* C6 Hf2 Si3 Ta1 (P3m1): PET-MAD-S 1.6 (machine-learned potential) (remark: without LO-TO splitting) highest-frequency Γ mode without LO–TO splitting 851 cm⁻¹
* H6 Li2 Pb1 Sr1 (P4/mmm): PET-OMat-S (machine-learned potential) (remark: without LO-TO splitting) highest-frequency Γ mode without LO–TO splitting 1122 cm⁻¹
* Pb2 S1 Se1 (Pmm2): DFT-LDA (remark: without LO-TO splitting) highest-frequency Γ mode without LO–TO splitting 104 cm⁻¹
* Ge3 Sn1 (P-3m1), -0.8% biaxial strain in the (0001) plane: DFT (PBEsol) (remark: without LO-TO splitting) highest-frequency Γ mode without LO–TO splitting 273 cm⁻¹
* C2 Li1 Mn1 O6 (R32): PET-OMat-S (machine-learned potential) (remark: without LO-TO splitting) highest-frequency Γ mode without LO–TO splitting 1370 cm⁻¹
* 1T-niobium(IV) telluride (P-3m1): PBE+D3(BJ) (remark: without LO-TO splitting) highest-frequency Γ mode without LO–TO splitting 259 cm⁻¹ [experiment: NbTe2 (monoclinic distorted 1T, C2/m): highest zone-centre phonon 254.1 cm⁻¹ (Raman spectroscopy)]
* Si2 Ta1 Zr1 (R-3m), +2% biaxial strain in the (0001) plane: WC (remark: without LO-TO splitting) highest-frequency Γ mode without LO–TO splitting 368 cm⁻¹
* As1 Au1 Ga1 P1 (Pmm2): PET-OMat-S (machine-learned potential) (remark: without LO-TO splitting) highest-frequency Γ mode without LO–TO splitting 327 cm⁻¹